Mg₆Eu₂YNi₉ (P6/mmm) by PBE+U -> volume 17.1 Å³ per atom
rutile-type ruthenium dioxide by vdW-DF2 -> density of states within about 0.2 eV of the Fermi level 0.585 states/eV per atom
Ba2TiPbO6 (P4/mmm) by SevenNet-0 (machine-learned potential) -> shear modulus (Hill average) 75.76 GPa, Young's modulus (Hill average) 187.3 GPa, elastic constant C11 218.1 GPa, elastic constant C12 65.19 GPa, elastic constant C13 66.54 GPa, elastic constant C33 232.4 GPa
face-centered cubic iridium by vdW-DF2 -> elastic constant C44 176.6 GPa, Poisson's ratio (Hill average) 0.250, longitudinal speed of sound in a polycrystal 4.653 km/s, transverse speed of sound in a polycrystal 2.686 km/s, elastic Debye temperature 354.2 K [experimental value: C44 270 GPa (0 K), Poisson's ratio 0.26, longitudinal speed of sound 5.38 km/s (298 K), transverse speed of sound 3050 m/s (fcc), Debye temperature 420 K (low-temperature value)]